{"compound": "trigonal Nb6C5S", "space_group": "P-31m, #162", "method": "DFT-r2SCAN", "density of states within about 0.4 eV of the Fermi level [states/eV per atom]": 0.452}
{"compound": "orthorhombic Y4CoCuS2", "space_group": "Amm2, #38", "method": "DFT-r2SCAN", "longest distance from Cu to its first shell of neighbours [Å]": 2.476}
{"compound": "monoclinic BaHfSb2O8", "space_group": "C2/m, #12", "method": "DFT (LDA)", "mean electron mass [electron masses]": 0.45}
{"compound": "trigonal Cs2Li4ReO6", "space_group": "P-3m1, #164", "method": "DFT-PBEsol", "lowest optical phonon at the zone centre (negative if imaginary) [cm⁻¹]": -51.31}
{"compound": "rhombohedral Y2TeS", "space_group": "R3m, #160", "method": "HSE03", "density of states within about 0.2 eV of the Fermi level [states/eV per atom]": 0.153, "mean Fermi velocity [10⁵ m/s]": 3.605, "shear modulus (Hill average) [GPa]": 49.95, "Young's modulus (Hill average) [GPa]": 124.0, "energy relative to the P63/mmc structure [meV/atom]": 10.55, "Poisson's ratio (Hill average)": 0.241}
{"compound": "trigonal RbLiPbF6", "space_group": "P312, #149", "method": "PET-MAD-S 1.6 (machine-learned potential)", "elastic constant C44 [GPa]": 14.13, "Poisson's ratio (Hill average)": 0.302, "longitudinal speed of sound in a polycrystal [km/s]": 3.141, "transverse speed of sound in a polycrystal [km/s]": 1.673, "elastic Debye temperature [K]": 213.6}
{"compound": "elemental silicon-III", "system": "-3% uniaxial strain along [110]", "method": "DFT (LDA)", "volume [Å³ per atom]": 17.4, "experiment": "unstrained Si (Ia-3): volume 18.26 Å³/atom (diffraction)"}
{"compound": "trigonal Ba6NiAu", "space_group": "P-31c, #163", "method": "vdW-DF2", "volume [Å³ per atom]": 50.7}